Q: What does BLYP give for Ti₄C₃O [Cmmm, No. 65] (remark: doubtful: it includes the strain energy of another functional's geometry)?
A: The formation energy is -1.48 eV per atom.

Q: What does GGA-PBEsol give for Cd3ZnSe4 [R3m]?
A: The cell volume per atom is 26.6 Å^3/atom.

Q: What does DD-RSH-CAM give for C₂₆H₁₂Se₈ [P1̄, No. 2] (on the lattice of C26H12S8)?
A: The computed lowest direct band-gap energy E_dir is 2.318 eV.

Task: estimate the HSE06+D3 result for C4H6O2S2 [P-1].
Answer: cell volume per atom 10.8 Å^3/atom
As measured, it has a volume of 10.92 Å³/atom (153 K, diffraction).

Q: What does rev-vdW-DF2 give for LaIr₂Zn₂ [I4/mmm, No. 139]?
A: The cell volume per atom is 18.8 Å^3/atom.

Q: What does HSE06+D3 give for indium monosulfide [P6₃/mmc, No. 194] (at 2 GPa)?
A: The cell volume per atom is 25.2 Å^3/atom.
Measurements on InS (Pnnm) at ambient pressure find a volume of 23.29 Å³/atom (diffraction).

Q: What does r²SCAN give for Ga8AsP3Sb4 [C2]?
A: The cell volume per atom is 24.5 Å^3/atom.

Task: estimate the GGA-PBEsol result for La₂Cu₂Au₃ [C2/m, No. 12].
Answer: DOS within ~0.2 eV of E_F 0.603 states/eV per atom

Q: What does GGA-PBEsol give for SrSb2 [P21/m]?
A: The unit-cell edge length a is 4.836 Å, the cell parameter along the b axis is 4.314 Å, the c lattice constant is 8.976 Å, the volumetric mass density is 6.030 g cm⁻³, the average nearest-neighbor distance is 3.083 Å and the angle between the a and c axes of the conventional cell is 103.1 degrees.
As measured, it has a = 4.887, b = 4.28, c = 9.177 Å (experimental cell quoted from ICSD entry 52307, on the paper's own axes).

Q: What does HSE06 give for Rb₃TaS₄ [I4̄3m, No. 217]?
A: The formation energy is -1.33 eV per atom.

Task: estimate the PET-MAD-S 1.6 (machine-learned potential) result for Na₂ScBiSe₂S₂ [P2/m, No. 10].
Answer: cell volume per atom 23.6 Å^3/atom

Task: estimate the MS0 result for Pb5SSe4 [C2/m] (remark: doubtful: it includes the strain energy of another functional's geometry).
Answer: formation energy -0.50 eV per atom

Task: estimate the GGA-PBEsol result for Pb₅HgS₆ [C2/m, No. 12] (+1.6% biaxial strain in the (001) plane, other dimensions held).
Answer: directional harmonic mean hole mass ⟨1/m_h*⟩⁻¹ 0.332 m₀, strain energy per atom 4.602 meV atom⁻¹ and mean in-plane stress σ_∥ (positive = tensile) 1.939 GPa

Task: estimate the GGA-PBEsol result for ZnRhF₆ [R3̄, No. 148].
Answer: cell volume per atom 12.3 Å^3/atom

Q: What does PET-OMAD-S+D3(BJ) (machine-learned potential) give for aluminum selenide [Pna2₁, No. 33] (-1.6% uniaxial strain along [100])?
A: The strain energy per atom is 1.607 meV atom⁻¹ and the uniaxial stress (tension positive) is -1.558 GPa.

Q: What does SevenNet-0 (machine-learned potential) give for EuLi₄P₃ [P4/mmm, No. 123]?
A: The cell volume per atom is 17.4 Å^3/atom.

Q: What does HSE06 give for copper zinc germanium selenide [Aem2, No. 39] (remark: doubtful: it includes the strain energy of another functional's geometry)?
A: The relative energy E_rel (reference: I4̄2m ordering) is 2.573 meV atom⁻¹.

Task: estimate the HISS result for VW₃S₇Te [P3m1, No. 156].
Answer: net spin moment 0.09 μ_B/atom

Q: What does r²SCAN give for C₅H₅BrClN [Pca2₁, No. 29] (at 2 GPa)?
A: The m_e* is 2.66 m₀.

Task: estimate the revPBE0 result for Li2SiSe3 [Cmc21].
Answer: photon energy at which the absorption coefficient reaches 10 μm⁻¹ 4.651 eV, reflectance at 589 nm 13.79 %, refractive index at 589 nm 2.182, absorption index k at 589 nm 0.000, refractive index at 193 nm 2.767 and absorption index k at 193 nm 0.955

Q: What does r2SCAN+rVV10 give for NbMoS₄ [P3̄m1, No. 164] (on the lattice of NbMoSe4)?
A: The DOS within ~0.4 eV of E_F is 0.384 states/eV per atom.

Task: estimate the vdW-DF3-opt1 result for Ag₈Ni [I4/mmm, No. 139].
Answer: DOS within ~0.2 eV of E_F 0.332 states/eV per atom

Q: What does r²SCAN give for BeZn₃Se₄ [P4̄3m, No. 215] (+1.5% uniaxial strain along [001])?
A: The m_e* is 0.16 m₀.

Task: estimate the GGA-PBEsol result for Ta₃MoC₄ [R3̄m, No. 166].
Answer: DOS within ~0.2 eV of E_F 0.359 states/eV per atom, isotropic shear modulus μ (Hill approximation) 218.3 GPa, Young's modulus (Voigt–Reuss–Hill average) 541.4 GPa, elastic stiffness constant C11 619.9 GPa, elastic stiffness constant C12 189.0 GPa and elastic stiffness constant C13 232.7 GPa

Task: estimate the SevenNet-l3i5+D3(BJ) (machine-learned potential) result for C16H22Br6F2N2Si [P-1].
Answer: cell volume per atom 11.5 Å^3/atom

Q: What does r²SCAN give for manganese(III) oxide [R3̄, No. 148] (-1% biaxial strain in the (0001) plane)?
A: The largest on-site spin moment is 4.691 Bohr magnetons.
When unstrained Mn2O3 (Pbca) is measured, the ordered moment is 3.1 μB (for Mn, 2 K, neutron powder diffraction).

Task: estimate the HSE06 result for WMoO6 [R3m] (-1.5% biaxial strain in the (0001) plane).
Answer: computed lowest direct band-gap energy E_dir 3.330 eV, strain energy per atom 5.180 meV atom⁻¹ and mean in-plane stress σ_∥ (positive = tensile) -3.792 GPa

Task: estimate the MS1 result for PoBiBr [P3m1, No. 156] (remark: doubtful: it includes the strain energy of another functional's geometry).
Answer: formation energy -0.41 eV per atom

Q: What does rev-vdW-DF2 give for HgGaBr₄ [P1̄, No. 2] (+4.5% biaxial strain in the (001) plane)?
A: The cell volume per atom is 33.3 Å^3/atom.

Q: What does HSE06 give for YSO [C2/m, No. 12] (Cm order with 54% unlike pairs) (remark: doubtful: it includes the strain energy of another functional's geometry)?
A: The energy measured from that of the Cm ordering with an unlike-pair fraction of 82% is 277.7 meV atom⁻¹.

Task: estimate the MACE-MPA-0 (machine-learned potential) result for Ca₄CuO₅ [I4/m, No. 87] (remark: without LO-TO splitting).
Answer: ω_max(Γ) 420 cm⁻¹

Task: estimate the r²SCAN result for MgZnSe₂ [R3m, No. 160].
Answer: cell volume per atom 24.5 Å^3/atom